* hexagonal tungsten carbide, [1-100]–[11-20] shear strain: +3.6%: PBEsol wavenumber of the lowest-lying optical phonon at the Brillouin zone centre (negative if imaginary) 590.0 cm-1
* CuBiSbCl (P3m1): LDA E_form -0.2 eV atom⁻¹
* SnGeSi14 (P-42m): PBE bulk modulus B 82 GPa
* Hf5S6Se2Te2 (Cm), +1% uniaxial strain along [100]: PBE+D3(BJ) atomic volume 24 Å³ per atom
* HfSiC2 (P3m1), uniaxially strained by +2% along [0001]: r2SCAN direction-averaged hole mass mh (harmonic mean) 0.689 m_e, elastic strain energy 2.974 meV atom⁻¹, uniaxial stress (tension positive) 3.861 GPa
* KLaNb2O6 (P4/mmm): PBEsol atomic volume 13 Å³ per atom
* SrRuO3 (SRO) (I4/mcm), uniaxially strained by +1.2% along [110]: MACE-MPA-0 (machine-learned potential) atomic volume 13 Å³ per atom [experiment: unstrained SrRuO3 (Pnma): volume 12.08 Å³/atom (diffraction)]
* Ba3Hf2SnO9 (P-3m1): MACE-MPA-0 (machine-learned potential) atomic volume 15 Å³ per atom
* IrInBi (F-43m): PET-MAD-S 1.6 (machine-learned potential) (remark: without LO-TO splitting) ω_max(Γ) 130 cm-1
* MgZnO2 (P-4m2), +0.5% isotropic strain within the (001) plane: WC calculated min. direct gap 1.870 eV [experiment: MgZnO2 (alloy, P63mc): band gap 4.5 eV (film)]
* TaMoSe2Te2 (P-6m2), uniaxially strained by +2.4% along [1-100]: r2SCAN mean density of states in a window of roughly ±0.2 eV centred on EF 0.545 states/eV per atom
* ZrTi3NbN5 (I4mm): PBEsol E_form -1.8 eV atom⁻¹
* CdZn2Te3 (P3m1), uniaxially strained by -2% along [1-100]: bond-order (force field) elastic strain energy 1.606 meV atom⁻¹, uniaxial stress (tension positive) -0.774 GPa
* InGaAsSb (R3m), uniaxially strained by +1% along [0001]: PBE+D3(BJ) mean density of states in a window of roughly ±0.2 eV centred on EF 0.112 states/eV per atom
* In3GaSb2Bi2 (Cm): PET-OMat-S (machine-learned potential) atomic volume 37 Å³ per atom
* TaNbN2 (P-6m2): PBE mean density of states in a window of roughly ±0.2 eV centred on EF 0.074 states/eV per atom